First-principles data

HSE gives rhombohedral CaSn$_2$Bi$_2$ (space group R$\bar{3}$m) (-2% biaxial strain parallel to (10$\bar{1}$0)) a V/N of 31.6 A^3/atom.

r²SCAN gives monoclinic BaAsBS$_4$ (space group C2/m) a calculated E$_g$^dir of 2.523 eV.

GGA-PBEsol predicts that tetragonal BaNiPdP$_4$ (space group I$\bar{4}$m2) (-1.5% [100] uniaxial strain) has a N(E) within ~0.2 eV of E$_F$ of 0.345 states/eV per atom, an energy difference ΔE with respect to the unstrained lattice of 0.463 meV/atom and a uniaxial stress (tension positive) of -0.456 GPa.

SOGGA11 gives rhombohedral Pt$_2$Cu$_3$Ag$_2$ (space group R3m) a N(E) within ~0.2 eV of E$_F$ of 0.367 states/eV per atom.

MS-B86bl predicts that tetragonal TaNbPt (space group P4/nmm) has a N(E) within ~0.2 eV of E$_F$ of 0.765 states/eV per atom.

r²SCAN+D3(BJ) gives triclinic C$_{12}$H$_8$N$_2$Te$_4$ (space group P$\bar{1}$) a V/N of 12.9 A^3/atom.

MACE-MPA-0 (machine-learned potential) predicts that tetragonal LaAu$_2$ZnSb (space group P4/nmm) has a lowest optical phonon frequency at Γ (imaginary shown as negative) of -27.58 cm^-1.

r²SCAN+D3(BJ) predicts that triclinic C$_3$H$_6$N$_8$ (space group P$\bar{1}$) (at 4 gigapascals) (remark: doubtful) has an electron band mass of 4.40 m_e.

rev-vdW-DF2 gives trigonal Hf$_3$S$_3$Se$_2$Te (space group P3m1) a formation energy of -1.44 eV per atom.

SCAN0 predicts that monoclinic CoI$_3$ (space group C2/m) has a calculated electronic band gap of 2.55 eV.

GGA-PBEsol gives cubic LiNbRuGe (space group F$\bar{4}$3m) a D$_{calc}$ of 8.201 g/cc, a mean nearest-neighbour distance of 2.620 angstrom, an a of 6.051 angstrom and an average distance from the Ge site to its 8 nearest neighbors of 2.620 angstrom.

MEAM (force field) predicts that rhombohedral Pt$_3$Cu$_2$ (space group R$\bar{3}$m) has a bulk modulus B of 210 GPa.

r²SCAN predicts that tetragonal HfV$_5$Cr$_2$ (space group I4/mmm) has a stiffness matrix element C33 of 270.0 GPa, a stiffness matrix element C44 of 15.52 GPa, a Poisson's ratio (Voigt–Reuss–Hill average) of 0.424, an isotropic aggregate V$_P$ of 5.264 km/s, a v$_t$ (polycrystal) of 1.913 km/s and a θ$_D$ from elastic constants of 270.3 K.

MACE-MPA-0 (machine-learned potential) gives tetragonal UMo$_4$Al$_8$ (space group I4/mmm) (remark: without LO-TO splitting) a highest optical phonon frequency at Γ of 312 cm^-1.

r²SCAN gives NiAu5 (space group C2/m) a lattice parameter b of 2.956 angstrom, a lattice parameter c of 7.481 angstrom, a D$_{calc}$ of 17.58 g/cc, a mean nearest-neighbour distance of 2.704 angstrom and a β (conventional cell) of 112.6 degrees.

MACE-MPA-0 (machine-learned potential) predicts that trigonal Ce$_2$ZrO$_6$ (space group P$\bar{3}$m1) has a formation energy of -3.56 eV per atom.

mBEEF gives cubic HfIrSn (space group F$\bar{4}$3m) a formation energy of -0.83 eV per atom.

optB86b-vdW gives Au2MnF6 (space group C2/m) (remark: doubtful: it includes the strain energy of another functional's geometry) a formation energy of -1.52 eV per atom.

r²SCAN predicts that orthorhombic SrHfO$_3$ (space group Cmcm) (+2% [100] uniaxial strain) has an electron band mass of 0.55 m_e.

r²SCAN+rVV10 gives rhombohedral PbGe$_8$C (space group R3m) (remark: doubtful: it includes the strain energy of another functional's geometry) a formation energy of 0.40 eV per atom.

r²SCAN gives Mg4La2PtCd (space group Amm2) a V/N of 25.1 A^3/atom.

HSE12s predicts that monoclinic Cr$_3$Hf$_2$Ta$_3$C$_8$ (space group P2/m) has a calculated electronic band gap of 0.00 eV.

DFT-LDA gives trigonal SrPb$_2$Te$_3$ (space group P$\bar{3}$m1) a calculated electronic band gap of 1.16 eV.

r²SCAN predicts that rhombohedral Hf$_3$Co$_4$Al (space group R$\bar{3}$m) has a stiffness matrix element C13 of 99.44 GPa, a stiffness matrix element C33 of 293.3 GPa, a stiffness matrix element C44 of 89.59 GPa, a largest local magnetic moment (spin contribution) of 1.243 Bohr magnetons, a Poisson's ratio (Voigt–Reuss–Hill average) of 0.257 and an isotropic aggregate V$_P$ of 5.090 km/s.

SevenNet-l3i5 (machine-learned potential) gives Ni7Al (space group I4/mmm) a V/N of 11.0 A^3/atom.

MS1 gives rhombohedral Sc$_2$AlSe (space group R3m) a V/N of 21.6 A^3/atom.

HSE predicts that LaMnSiN (space group P4/nmm) (spins ferromagnetic) has a calculated electronic band gap of 0.00 eV.

DFT-LDA gives monoclinic MgGeO$_3$ (space group P2$_1$/m) (at 1 gigapascals) a calculated electronic band gap of 3.16 eV. In experiments on MgGeO3 (Pbca) at ambient pressure, the optical gap is 5.68 eV (polycrystal, 295 K, diffuse reflectance).

MACE-MPA-0 (machine-learned potential) predicts that rhombohedral Sn$_5$STe$_4$ (space group R$\bar{3}$m) has a G$_H$ of 20.28 GPa, a VRH-averaged elastic modulus E of 52.13 GPa, a stiffness matrix element C11 of 66.43 GPa, a stiffness matrix element C12 of 24.82 GPa, a stiffness matrix element C13 of 31.80 GPa and a stiffness matrix element C33 of 54.59 GPa.

optB88-vdW predicts that AgAlPbTe4 (space group I-4) has a calculated electronic band gap of 0.00 eV.

rVV10 predicts that cubic BaCaRuInO$_6$ (space group F$\bar{4}$3m) (remark: not the ground state) has a largest local magnetic moment (spin contribution) of 1.959 Bohr magnetons.

HSE gives orthorhombic Sc$_2$PSbO$_8$ (space group Cmmm) a calculated electronic band gap of 2.88 eV.